First-principles data

We ran vdW-DF2 on orthorhombic AgInS₂ and found that its theoretical minimum vertical band gap is 0.484 eV. In the lab, AgInS2 (Pna21) shows a band gap of 2.01 eV (10 K, photoluminescence). We ran WC on a (112̄0) slab of trigonal InAlAsSb (P3m1, trigonal) (4.3 Å thin film) (remark: doubtful: it includes the strain energy of another functional's geometry) and found that its surface formation energy is 0.46 J m-2. We ran PBEsol on chromium on the silver site in tetragonal AgAlTe₂ (I4̄2d, tetragonal) (1 in every 8 substituted) and found that its ΔE_sub is 1.36 eV. When the (110) surface of Rh5AgIn4 (P4/mmm) (9.0 Å film) is calculated with r2SCAN, the DOS within ~0.2 eV of EF is 0.664 states/eV per atom. When a (112̄0) slab of trigonal In₄P₃As (P3m1, trigonal) (4.2 Å thin film) is calculated with HISS, the CBM depth below vacuum is 3.34 eV. We ran HSE06 on a (101̄0) slab of hexagonal LaCu₃Ge₂ (P6₃/mmc, hexagonal) (10.6 Å thin film) (remark: doubtful: it includes the strain energy of another functional's geometry) and found that its surface formation energy is 1.40 J m-2. When a thin (110)-oriented layer of Ta₂W (~9 Å slab cut parallel to the {611} planes of the cubic parent structure) is calculated with HSE06, the theoretical energy gap is 0.00 eV. When rhombohedral Y₂AlCo₃ (R3̄m, rhombohedral) is calculated with revTPSS, the theoretical energy gap is 0.00 eV. When aluminum on the germanium site in cubic HfGe (Fm3̄m, cubic) (1 in every 16 substituted) is calculated with r2SCAN, the ΔE_sub is 1.77 eV. When tetragonal PdPtCu₂ (P4/mmm, tetragonal) is calculated with N12 (remark: doubtful: the average over energy may be far from the value at the Fermi level itself, and can even change the other way), the DOS within ~0.4 eV of EF is 1.112 states/eV per atom. We ran WC on neutral platinum on the zinc site (9-fold site) in hexagonal Pt₂Zn₃Sn₂ (P6₃/mmc, hexagonal) (42-atom simulation cell, with respect to the elemental phases) (remark: doubtful: it includes the strain energy of another functional's geometry) and found that its defect formation energy is 0.39 eV. When palladium on the hafnium site in orthorhombic-II HfO₂ (1 in every 8 substituted) is calculated with HSE06, the theoretical largest eigenvalue gap in the neighborhood of the Fermi level is 3.462 eV and the theoretical E_gap (HOMO-LUMO) is 3.462 eV. In experiments on undoped HfO2 (amorphous), the band gap is 5.7 eV (electron energy loss spectroscopy).